BEEF-vdW predicts that CrFe<sub>2</sub>Ru (I-4m2) (remark: doubtful) has a total magnetic moment per atom of 0.56 μB/atom.
r²SCANh gives C<sub>26</sub>H<sub>16</sub> (P-1) a calculated bandgap energy of 0.51 eV. Experiment gives it an optical gap of 1.4 eV (lowest singlet exciton).
DFT (r2SCAN) gives Cu<sub>3</sub>In<sub>2</sub>Ag (Amm2) a V/N of 15.9 A^3/atom.
PET-OMAD-S (machine-learned potential) predicts that Hg<sub>2</sub>SnSiAs<sub>4</sub> (Fmm2) has a ΔE relative to the I-4 configuration of 29.27 meV atom⁻¹.
PBEsol+SOC gives CoCu (P3m1) a mean density of states in a window of roughly ±0.2 eV centred on E<sub>F</sub> of 0.641 states/eV per atom, a highest spin moment of any atom of 1.559 μB and a magnitude of the largest atomic orbital magnetic moment of 0.072 μB.
MACE-MPA-0 (machine-learned potential) predicts that WIr<sub>2</sub>Co (Amm2) has a Voigt–Reuss–Hill shear modulus of 189.2 GPa, a Hill-averaged Young's modulus of 483.1 GPa, a ν<sub>H</sub> of 0.276, a longitudinal sound velocity v<sub>l</sub> (polycrystalline) of 5.701 km/s, a transverse acoustic velocity v<sub>T</sub> in polycrystalline form of 3.170 km/s and a Debye temperature from elastic constants of 437.9 K.
DFT-LDA predicts that AgSnBi (I4mm) has an enthalpy of formation of 0.09 eV/atom.
DFT-LDA predicts that Bi2OS2 (P4/nmm) has a hole eff. mass (directional harmonic avg.) of 0.223 m₀.